{"formula": "orthorhombic Ba4SeTe3", "sg": "Pmmm", "case": "ε_biax = -2.4% in the (001) plane, all other strains zero", "xc": "LDA", "elastic strain energy [meV per atom]": 14.00, "mean in-plane stress (negative in compression) [GPa]": -2.354}
{"formula": "cubic TiRu2Ge", "sg": "Fm-3m", "xc": "MACE-MPA-0 (machine-learned potential)", "heat of formation [eV/atom]": -0.7}
{"formula": "Ga6AsSb5", "sg": "P3m1", "xc": "r²SCAN", "heat of formation [eV/atom]": -0.2}
{"formula": "cubic IrSi2", "sg": "Fm-3m", "xc": "r²SCAN", "electron-phonon coupling strength λ": 0.714, "mean free path le of conduction electrons at room temperature [nm]": 6.660}
{"formula": "BaNbP2O8", "sg": "C2/m", "case": "+2.25% uniaxial strain along [100]", "xc": "GGA-PBEsol", "lowest q = 0 optical phonon frequency ν_opt (minus sign if imaginary) [cm-1]": 50.64}
{"formula": "SiGe", "sg": "P63mc", "xc": "HSE", "remark": "without LO-TO splitting", "ω_max(Γ) [cm-1]": 422, "lab value": "Si0.5Ge0.5 (diamond-type random alloy, Fd-3m): highest zone-centre phonon 490 cm⁻¹ (film, 300 K, Raman scattering)"}
{"formula": "tetragonal barium sulphate", "sg": "I41/amd", "xc": "r²SCAN", "volume per atom [Å^3/atom]": 16, "lab value": "BaSO4 (Pnma): volume 14.45 Å³/atom (diffraction)"}
{"formula": "TiAs", "sg": "P-6m2", "case": "-3% biaxial strain in the (0001) plane", "xc": "GGA-PBEsol", "average DOS within approximately ±0.2 eV of the Fermi level [states/eV per atom]": 0.902, "average Fermi velocity [10⁵ m/s]": 2.518, "spin polarization near EF [%]": -27.16, "maximum atom-resolved spin moment [μB]": 0.456, "elastic strain energy [meV per atom]": 16.20, "mean in-plane stress (negative in compression) [GPa]": -4.960}
{"formula": "orthorhombic Nb2TaMo", "sg": "Cmm2", "xc": "GGA-PBEsol", "average DOS within approximately ±0.2 eV of the Fermi level [states/eV per atom]": 1.013, "average Fermi velocity [10⁵ m/s]": 4.977, "modulus of rigidity (Hill average) [GPa]": 58.03, "polycrystalline Young's modulus (Hill) [GPa]": 159.1, "unscreened plasma energy averaged over polarisation directions [eV]": 7.578, "ρ × λ (directional average) [10⁻¹⁶ Ω m²]": 5.757}
{"formula": "cubic Ti3Cu", "sg": "Pm-3n", "xc": "AM05", "remark": "doubtful: it includes the strain energy of another functional's geometry", "heat of formation [eV/atom]": -0.1}
{"formula": "rhombohedral Si3Ge3N8", "sg": "R-3m", "xc": "r²SCAN", "volume per atom [Å^3/atom]": 9}
{"formula": "rhombohedral BaSrPdZn", "sg": "R3m", "xc": "GGA-PBEsol", "calculated bandgap [eV]": 0.0}
{"formula": "Ba4CaSc3Sb4", "sg": "I-42m", "xc": "vdW-DF3-opt1", "remark": "doubtful: the average over energy may be far from the value at the Fermi level itself, and can even change the other way", "average DOS within approximately ±0.4 eV of the Fermi level [states/eV per atom]": 1.343}
{"formula": "orthorhombic Mg4SSe3", "sg": "Amm2", "xc": "HISS", "maximum zone-centre phonon frequency ω_max of the modelled cell [cm-1]": 332.4}
{"formula": "Ca2RuPt3", "sg": "R-3m", "xc": "LDA", "remark": "doubtful: it includes the strain energy of another functional's geometry", "heat of formation [eV/atom]": -0.7}
{"formula": "rhombohedral SrCa3S4", "sg": "R-3m", "xc": "r²SCAN", "electron effective mass [mₑ]": 0.42}
{"formula": "orthorhombic TaTiCN", "sg": "Pmm2", "xc": "r²SCAN-L", "average DOS within approximately ±0.2 eV of the Fermi level [states/eV per atom]": 0.739, "average Fermi velocity [10⁵ m/s]": 2.558}
{"formula": "trigonal Al2NP", "sg": "P3m1", "case": "under an applied pressure of 1.5 GPa", "xc": "mBEEF", "remark": "doubtful: the gap is so narrow that the bands may be crossed or inverted", "calculated Eg (direct) [eV]": 0.094}
{"formula": "monoclinic Al2SSe2", "sg": "Cc", "case": "-2% biaxial strain parallel to (010)", "xc": "LDA", "elastic strain energy [meV per atom]": 4.787, "mean in-plane stress (negative in compression) [GPa]": -1.669}
{"formula": "rhombohedral Ta2NbWO6", "sg": "R3", "xc": "GGA-PBEsol", "maximum zone-centre phonon frequency ω_max of the modelled cell [cm-1]": 606.9}
{"formula": "orthorhombic Rh4AgLi", "sg": "Pmmm", "case": "shear strain of +1.2% between the [010] and [001] directions", "xc": "HISS+SOC", "average DOS within approximately ±0.2 eV of the Fermi level [states/eV per atom]": 0.532, "elastic strain energy [meV per atom]": 0.600, "shear stress [GPa]": 1.148}
{"formula": "rhombohedral Lu2InBiO6", "sg": "R3", "xc": "MACE-MPA-0+D3(BJ) (machine-learned potential)", "elastic stiffness coefficient c44 [GPa]": 62.09, "Poisson's ratio νH in the Hill approximation": 0.326, "polycrystalline P-wave velocity [km s⁻¹]": 4.981, "transverse wave speed cT in a polycrystalline solid [km s⁻¹]": 2.529, "Debye temperature from elastic constants [K]": 349.5}
{"formula": "tetragonal LaNiGa3", "sg": "I4mm", "xc": "vdW-DF2", "calculated bandgap [eV]": 0.0}
{"formula": "tetragonal Au2ZnSiO4", "sg": "I-4", "case": "same cell size and shape as Ag2ZnSiO4", "xc": "GGA-PBEsol", "calculated bandgap [eV]": 0.0}
{"formula": "calcite-type gallium orthoborate", "sg": "R-3c", "case": "[0001] axis strained uniaxially by -1.6%", "xc": "PET-MAD-S 1.6 (machine-learned potential)", "elastic strain energy [meV per atom]": 1.712, "applied uniaxial stress (σ > 0 for tension) [GPa]": -4.032}
{"formula": "Ti2Pt2Ag2InAl", "sg": "P-4m2", "xc": "MACE-MPA-0 (machine-learned potential)", "lowest q = 0 optical phonon frequency ν_opt (minus sign if imaginary) [cm-1]": 28.18}
{"formula": "orthorhombic MgTi2O4", "sg": "Cmcm", "xc": "HSE", "average DOS within approximately ±0.4 eV of the Fermi level [states/eV per atom]": 0.238}
{"formula": "triclinic Cs2Be2Br3Cl3", "sg": "P1", "xc": "optPBE-vdW", "remark": "doubtful", "reciprocal of the direction-averaged inverse hole effective mass [mₑ]": 3.502}
{"formula": "MgZnS2", "sg": "R3m", "case": "-1.5% biaxial strain in the (0001) plane", "xc": "AM05", "elastic strain energy [meV per atom]": 3.935, "mean in-plane stress (negative in compression) [GPa]": -1.931}
{"formula": "orthorhombic iron pernitride", "sg": "Pnnm", "xc": "SCAN+rVV10", "remark": "doubtful: it relaxed to a cell whose proportions differ from the given one's by over 8%", "average DOS within approximately ±0.2 eV of the Fermi level [states/eV per atom]": 0.409, "spin polarization near EF [%]": -63.75, "maximum atom-resolved spin moment [μB]": 1.808}
{"formula": "tetragonal SrLu2S2H4", "sg": "I4/mmm", "case": "[100] axis strained uniaxially by -0.5%", "xc": "HSE", "lowest q = 0 optical phonon frequency ν_opt (minus sign if imaginary) [cm-1]": 70.64}
{"formula": "cubic Ca6GeO8", "sg": "Fm-3m", "xc": "r²SCAN+D3(BJ)-ATM", "calculated bandgap [eV]": 3.2}